Simulation summary

compound  symmetry  system  experiment  method  remark  result
TiSiO₄  Pmc2₁  -  -  PBEsol  -  volume 19 Å³/atom
WMoGeSi₃  Amm2  -  -  PBEsol  -  density of states within about 0.2 eV of the Fermi level 0.106 states/eV per atom
Ni₂PF  P3m1  -  -  PBE  -  density of states within about 0.2 eV of the Fermi level 0.655 states/eV per atom; mean Fermi velocity 1.720 10⁵ m/s
W₂MoSe₉  Cmmm  -  -  PET-OMAD-S (machine-learned potential)  without LO-TO splitting  highest zone-center phonon 263 cm-1
Li₃Fe₃PdO₈  R3̄m  -  -  PET-OMat-S (machine-learned potential)  -  volume 10 Å³/atom
Mo4CoPtNi2  P4/mmm  -  -  PBEsol  -  magnetic moment 0.1 μB/atom
Zr₂CrB₂  P4/mbm  +1% biaxial strain parallel to (001)  -  PBE  not the ground state  strain normal to the (001) plane -0.621 %
Sn₃HfO₈  R3̄  -  -  PBE  -  calculated smallest direct gap 1.820 eV
TlGaSSe  P3m1  -  -  r2SCAN+D3(BJ)-ATM  doubtful: the gap is so narrow that the bands may be inverted  hole mass (harmonic mean over directions) 0.102 m_e
EuTlSSe  R3m  same cell size and shape as YbTlSSe  -  revPBE  doubtful  density of states within about 0.2 eV of the Fermi level 1.065 states/eV per atom; spin polarisation near the Fermi level 71.56 %
AuSbPBr  P3m1  -  -  LDA  -  density of states within about 0.2 eV of the Fermi level 0.383 states/eV per atom
CsLaTe2  R-3m  -  -  PBEsol  -  electron effective mass 0.50 m_e
Zn2TiSnO6  R3  -  -  PBEsol  -  lattice constant a 5.190 Å; lattice constant c 13.82 Å; density 6.078 g/cm³; mean distance to the nearest neighbour 1.953 Å; shortest distance from Zn to its first shell of neighbours 1.965 Å; longest distance from Zn to its first shell of neighbours 2.237 Å
ordered MnSe₀.₇₅Te₀.₂₅  Pmm2  under uniaxial strain of -2.4% in the [100] direction  -  r2SCANh  -  largest spin moment on one atom 4.378 μB
HfMoS₃Te  P3m1  -  -  r2SCAN+rVV10  -  density of states within about 0.2 eV of the Fermi level 0.452 states/eV per atom
berthierite (FeSb₂S₄)  -  -2.4% strain along [100], no Poisson relaxation  -  r²SCAN  doubtful  calculated smallest direct gap 0.989 eV
BaMnAu2  P4/mmm  -  -  LDA  -  magnetic moment 1.0 μB/atom
NaLaHfSnO6  I-4  -1.6% uniaxial strain along [110]  -  PET-OMAD-S (machine-learned potential)  -  volume 13 Å³/atom
MgZnO2  R-3m  -  -  LDA  without LO-TO splitting  highest zone-center phonon 553 cm-1
Li2BiVO6  R3  -  -  PBE0  -  calculated smallest direct gap 3.321 eV
SrAl₂ZrO₆  P3̄m1  -  -  MACE-MPA-0 (machine-learned potential)  -  formation energy -3.1 eV/atom
InGaSeTe  P3m1  -  -  PBEsol+D3(BJ)  doubtful: it includes the strain energy of another functional's geometry  formation energy -0.3 eV/atom
Hf2ZrSe6  P-3m1  -  -  PBE  -  density 7.202 g/cm³; mean distance to the nearest neighbour 2.831 Å; lattice constant a 4.649 Å; lattice constant c 11.36 Å; mean distance from the Se site to its 4 nearest neighbours 2.844 Å
zinc-blende AlAs  F-43m  -  shear modulus 44 GPa, Young's modulus 116 GPa, Poisson's ratio 0.26 (zincblende), Vickers hardness 5 GPa (zincblende)  r²SCAN  -  shear modulus (Hill average) 44.95 GPa; Young's modulus (Hill average) 112.6 GPa; energy relative to the wurtzite structure -6.44 meV/atom; Poisson's ratio (Hill average) 0.253; Vickers hardness (empirical estimate) 6.787 GPa
Ce₂CoZrO₆  Fm3̄m  -  -  MACE-MPA-0 (machine-learned potential)  -  volume 13 Å³/atom
ordered Ge₁.₅Si₁.₅N₄  Pm  -  -  PBEsol+D3(BJ)  -  electron effective mass 0.37 m_e
Re₁₁MnSi₄  Amm2  -  -  PBE  -  lattice constant a 14.80 Å; lattice constant b 2.874 Å; lattice constant c 10.63 Å
GaAlN2  P3m1  +0.8% biaxial strain in the (0001) plane  -  PBEsol  -  hole mass (harmonic mean over directions) 0.682 m_e; energy relative to the unstrained cell 1.821 meV/atom; mean in-plane stress, positive in tension 3.435 GPa
ordered W₀.₅Mo₀.₅Se₂  P6̄m2  +1.6% biaxial strain parallel to (0001)  W0.5Mo0.5Se2 (monolayer, P63/mmc): optical gap 1.57 eV (monolayer, 300 K, photoluminescence)  GW (G0W0 from PBE)  doubtful  calculated band gap 0.9 eV
Ag10Cu2Sn3Sb  Pm  +1.6% uniaxial strain along [010], other dimensions held  -  r²SCAN  -  density of states within about 0.4 eV of the Fermi level 0.252 states/eV per atom; energy relative to the unstrained cell 1.846 meV/atom; uniaxial stress, positive in tension 1.964 GPa
Ag₂InSb  P4/mmm  -  -  PBEsol  -  lattice constant a 4.437 Å; lattice constant c 4.214 Å; density 9.056 g/cm³; mean distance to the nearest neighbour 3.059 Å
Fe₉CoPt₂  P2/m  -  -  PBEsol  -  volume 12 Å³/atom